compound & symmetry & case & theory & result & experimental value \\
\hline
LuInSe2 & R-3m & - & r²SCAN+rVV10 & magnetic moment 0.00 μB/atom & - \\
H$_5$KPdSr$_2$ & I4/mcm & - & r2SCAN & density 3.74 g/cm³; energy above competing phases 33 meV/atom; cohesive energy 2.77 eV/atom & - \\
Pt$_3$Sn on Pt(111) with an interlayer of Ru (T = 100 °C, strain = −1.2%) & - & - & RPBE & d-band centre -2.68 eV; lowest exchange energy with the second layer 0.77 eV; CO adsorption energy -0.749 eV & - \\
Sn$_3$Y$_5$ & P6$_3$/mcm & spin-unpolarized & r2SCAN & formation energy -0.87 eV/atom & Sn3Y5 (P63/mcm): formation enthalpy -582.4 kJ/mol, or -0.7545 eV/atom (calorimetry) \\
BrCLu & C2/m & - & r²SCAN+rVV10 & volume 20.0 Å³/atom & - \\
B$_2$BiPt$_6$ & R$\bar{3}$m & - & r2SCAN & density 16.59 g/cm³; energy above competing phases 43 meV/atom; cohesive energy 5.61 eV/atom; states at Fermi level 0.47 per eV per atom & - \\
AuPt$_9$ & C2/m & (001)-oriented surface & PET-MAD (on structures that it relaxed, not DFT) & barrier to splitting gaseous H2O by a learned potential, which relaxed the structures 0.17 eV; barrier to splitting adsorbed H2O by a learned potential, which relaxed the structures 0.75 eV & - \\
GeNaSbTe$_3$ & P3m1 & - & r²SCAN+rVV10 & volume 29.6 Å³/atom & - \\
F$_2$N$_2$S$_2$Th$_3$ & I4mm & - & vdW-DF3-opt2 & formation energy -2.68 eV/atom & - \\
Ca$_2$Cl$_2$O$_2$ & C2/m & - & HSE06 & calculated band gap 5.83 eV & - \\
Br$_4$CaCs$_2$ & I4/mmm & - & r²SCAN+rVV10 & formation energy -2.19 eV/atom & - \\
B$_2$RuS$_3$ & P6$_3$22 & - & r2SCAN & bulk modulus 153 GPa & - \\
LaN & R3m & - & BEEF-vdW & volume 19.0 Å³/atom & LaN (Fm-3m): volume 18.50 Å³/atom (diffraction) \\
In2TeO6 & P42/mnm & - & DD-RSH-CAM & calculated band gap by DD-RSH-CAM 4.18 eV & - \\
CdCl$_4$Li$_2$ & Cmmm & - & GLLB-SC & calculated band gap in GLLB-SC 6.54 eV & - \\
AlBaSi & P$\bar{6}$m2 & - & r²SCAN+rVV10 & density 3.86 g/cm³; energy above competing phases -35 meV/atom; cohesive energy 4.08 eV/atom; states at Fermi level 0.46 per eV per atom & - \\